Calculated properties

Calculations on orthorhombic Zr3MoCN3 (Amm2) with PET-MAD-S 1.6 (machine-learned potential) yield a G$_{H}$ of 133.6 GPa, a modulus of elasticity (Hill average) of 335.0 GPa, a ν$_{H}$ of 0.254, a longitudinal wave velocity of the polycrystalline aggregate of 7.381 km/s, a v$_{t}$ (polycrystal) of 4.238 km/s and a Θ$_{D}$ (elastic) of 615.2 K.
Calculations on Ag$_{6}$N$_{2}$O$_{6}$SeS (R3) with PBEsol yield a G$_{H}$ of 9.36 GPa, a modulus of elasticity (Hill average) of 26.33 GPa, an ω$_{max}$(Γ) of the simulation cell of 991.7 1/cm, a mixing enthalpy with respect to R3c Ag$_{3}$NO$_{3}$Se and R3c Ag$_{3}$NO$_{3}$S of 1.899 meV/atom, a ν$_{H}$ of 0.407 and a longitudinal wave velocity of the polycrystalline aggregate of 3.059 km/s.
Calculations on YScN$_{2}$ (C2/m) with PBEsol yield a G$_{H}$ of 138.5 GPa, a modulus of elasticity (Hill average) of 332.3 GPa, a ν$_{H}$ of 0.200, a longitudinal wave velocity of the polycrystalline aggregate of 8.382 km/s, a v$_{t}$ (polycrystal) of 5.134 km/s and a Θ$_{D}$ (elastic) of 721.6 K.
Calculations on Sr$_{2}$CaInN (P4/mmm) with MACE-MPA-0 (machine-learned potential) yield a G$_{H}$ of 23.44 GPa, a modulus of elasticity (Hill average) of 58.78 GPa, an elastic stiffness c11 of 65.66 GPa, an elastic stiffness c12 of 27.22 GPa, an elastic stiffness c13 of 27.14 GPa and an elastic stiffness c33 of 64.09 GPa.
Calculations on ZrAuCu (P$\bar{6}$m2) with EAM (force field) yield a G$_{H}$ of 24.94 GPa, a modulus of elasticity (Hill average) of 69.97 GPa, an elastic stiffness c11 of 151.9 GPa, an elastic stiffness c12 of 108.0 GPa, an elastic stiffness c13 of 89.71 GPa and an elastic stiffness c33 of 204.4 GPa.
Calculations on SrMg$_{2}$SnSi (I4mm) with PBEsol yield a G$_{H}$ of 24.42 GPa, a modulus of elasticity (Hill average) of 62.50 GPa, an elastic stiffness c11 of 84.21 GPa, an elastic stiffness c12 of 21.43 GPa, an elastic stiffness c13 of 32.28 GPa and an elastic stiffness c33 of 86.54 GPa.
With rVV10+SOC, we obtain for CsRbLi$_{4}$AsP (Pmm2) a G$_{H}$ of 12.02 GPa, a modulus of elasticity (Hill average) of 30.29 GPa, an ω$_{max}$(Γ) of the simulation cell of 445.5 1/cm, a mixing enthalpy with respect to Pmm2 CsRbLi$_{4}$As$_{2}$ and Pmm2 CsRbLi$_{4}$P$_{2}$ of 2.369 meV/atom, a ν$_{H}$ of 0.260 and a longitudinal wave velocity of the polycrystalline aggregate of 3.572 km/s.
With PET-OMat-S (machine-learned potential), we obtain for Al$_{2}$B$_{2}$N$_{2}$SbAs (Cm) a G$_{H}$ of 77.43 GPa, a modulus of elasticity (Hill average) of 190.6 GPa, a ν$_{H}$ of 0.231, a longitudinal wave velocity of the polycrystalline aggregate of 6.984 km/s, a v$_{t}$ (polycrystal) of 4.132 km/s and a Θ$_{D}$ (elastic) of 568.9 K.
As measured, GaSb (F-43m) at ambient pressure has a shear modulus of 34.2 GPa (isotropic average of measured elastic constants), a Young's modulus of 85 GPa (polycrystal, 298 K), a C12 of 40.3 GPa (at 298 K, from ultrasonic wave velocities) and a C44 of 43.3 GPa (single crystal, 298 K, adiabatic). As measured, GaSb (ZnS type, F-43m) at ambient pressure has a C11 of 88.5 GPa (single crystal, adiabatic). Calculations on zinc-blende GaSb (F-43m) (at 4 GPa) with PBEsol yield a G$_{H}$ of 33.24 GPa, a modulus of elasticity (Hill average) of 86.25 GPa, an elastic stiffness c11 of 100.9 GPa, an elastic stiffness c12 of 55.97 GPa and an elastic stiffness c44 of 43.24 GPa.
Calculations on Y$_{2}$TiRh$_{3}$ (P4/mmm) with PET-OMat-S (machine-learned potential) yield a G$_{H}$ of 48.03 GPa, a modulus of elasticity (Hill average) of 128.1 GPa, an elastic stiffness c11 of 211.6 GPa, an elastic stiffness c12 of 71.16 GPa, an elastic stiffness c13 of 92.17 GPa and an elastic stiffness c33 of 219.1 GPa.
With PBEsol, we obtain for MgCdZn$_{2}$Te$_{2}$S$_{2}$ (Cm) a G$_{H}$ of 19.98 GPa, a modulus of elasticity (Hill average) of 53.28 GPa, an ω$_{max}$(Γ) of the simulation cell of 341.7 1/cm, a mixing enthalpy with respect to Cm MgCdZn$_{2}$S$_{4}$ and Cm MgCdZn$_{2}$Te$_{4}$ of 52.28 meV/atom, a ν$_{H}$ of 0.334 and a longitudinal wave velocity of the polycrystalline aggregate of 4.098 km/s.
Calculations on Sc$_{2}$SSe$_{2}$ (C2/m) with PET-MAD-S 1.6 (machine-learned potential) yield a G$_{H}$ of 39.13 GPa, a modulus of elasticity (Hill average) of 93.80 GPa, a ν$_{H}$ of 0.199, a longitudinal wave velocity of the polycrystalline aggregate of 5.091 km/s, a v$_{t}$ (polycrystal) of 3.122 km/s and a Θ$_{D}$ (elastic) of 359.9 K.
With Stillinger-Weber (force field), we obtain for CdHg$_{4}$Zn$_{3}$Te$_{8}$ (P3m1) a G$_{H}$ of 17.36 GPa, a modulus of elasticity (Hill average) of 46.37 GPa, an elastic stiffness c11 of 75.67 GPa, an elastic stiffness c12 of 37.21 GPa, an elastic stiffness c13 of 31.97 GPa and an elastic stiffness c33 of 70.37 GPa.
Calculations on GaIn4As3N2 (Imm2) with PET-OMat-S (machine-learned potential) yield a G$_{H}$ of 31.95 GPa, a modulus of elasticity (Hill average) of 83.09 GPa, an ω$_{max}$(Γ) of the simulation cell of 532.7 1/cm, a mixing enthalpy with respect to Imm2 GaIn$_{4}$N$_{5}$ and Imm2 GaIn$_{4}$As$_{5}$ of 105.4 meV/atom, a ν$_{H}$ of 0.300 and a hardness (Vickers, empirical estimate) of 4.824 GPa.
With SevenNet-0 (machine-learned potential), we obtain for Sc$_{2}$BiO$_{2}$ (I4/mmm) a G$_{H}$ of 22.04 GPa, a modulus of elasticity (Hill average) of 59.37 GPa, an elastic stiffness c11 of 128.2 GPa, an elastic stiffness c12 of 94.55 GPa, an elastic stiffness c13 of 30.55 GPa and an elastic stiffness c33 of 72.32 GPa.
Calculations on CaLaPTe (R3m) with PET-OMAD-S (machine-learned potential) yield a G$_{H}$ of 28.62 GPa, a modulus of elasticity (Hill average) of 73.53 GPa, an elastic stiffness c11 of 97.84 GPa, an elastic stiffness c12 of 34.82 GPa, an elastic stiffness c13 of 43.07 GPa and an elastic stiffness c33 of 76.44 GPa.
With AM05, we obtain for Cd$_{3}$Hg$_{2}$S$_{4}$Te (R3m) a G$_{H}$ of 12.58 GPa, a modulus of elasticity (Hill average) of 34.98 GPa, an elastic stiffness c11 of 78.15 GPa, an elastic stiffness c12 of 42.55 GPa, an elastic stiffness c13 of 38.15 GPa and an elastic stiffness c33 of 85.68 GPa.
Calculations on InAsS (P21/m) with PBEsol yield a G$_{H}$ of 31.90 GPa, a modulus of elasticity (Hill average) of 81.58 GPa, a ν$_{H}$ of 0.279, a longitudinal wave velocity of the polycrystalline aggregate of 4.249 km/s, a v$_{t}$ (polycrystal) of 2.354 km/s and a Θ$_{D}$ (elastic) of 281.6 K.
Calculations on Ti$_{3}$Zn$_{2}$Al (P4/mmm) with SevenNet-0 (machine-learned potential) yield a G$_{H}$ of 26.48 GPa, a modulus of elasticity (Hill average) of 74.21 GPa, an elastic stiffness c11 of 141.3 GPa, an elastic stiffness c12 of 116.6 GPa, an elastic stiffness c13 of 112.9 GPa and an elastic stiffness c33 of 164.7 GPa.
With MACE-MPA-0 (machine-learned potential), we obtain for Ti$_{4}$Mo$_{4}$C$_{3}$N (I4mm) a G$_{H}$ of 117.0 GPa, a modulus of elasticity (Hill average) of 300.2 GPa, an elastic stiffness c11 of 423.9 GPa, an elastic stiffness c12 of 148.7 GPa, an elastic stiffness c13 of 153.6 GPa and an elastic stiffness c33 of 328.9 GPa.
Calculations on MoAu$_{3}$ (R$\bar{3}$m) with MACE-MPA-0 (machine-learned potential) yield a G$_{H}$ of 23.33 GPa, a modulus of elasticity (Hill average) of 66.54 GPa, an elastic stiffness c11 of 197.9 GPa, an elastic stiffness c12 of 160.6 GPa, an elastic stiffness c13 of 109.4 GPa and an elastic stiffness c33 of 199.8 GPa.
With PBEsol, we obtain for wolframite-type MgMoO4 (P2/c) a G$_{H}$ of 38.40 GPa, a modulus of elasticity (Hill average) of 105.4 GPa, a ν$_{H}$ of 0.372, a longitudinal wave velocity of the polycrystalline aggregate of 6.336 km/s and a v$_{t}$ (polycrystal) of 2.860 km/s.
Calculations on AuSnBi (F$\bar{4}$3m) with MACE-MPA-0 (machine-learned potential) yield a G$_{H}$ of 6.09 GPa, a modulus of elasticity (Hill average) of 17.63 GPa, an elastic stiffness c11 of 77.52 GPa, an elastic stiffness c12 of 44.61 GPa, an elastic stiffness c44 of 2.66 GPa and a ν$_{H}$ of 0.447.
With PET-OMAD-S (machine-learned potential), we obtain for AuGa$_{2}$AlAs$_{4}$ (I$\bar{4}$2m) a G$_{H}$ of 15.42 GPa, a modulus of elasticity (Hill average) of 43.02 GPa, an elastic stiffness c11 of 74.66 GPa, an elastic stiffness c12 of 58.04 GPa, an elastic stiffness c13 of 64.78 GPa and an elastic stiffness c33 of 101.4 GPa.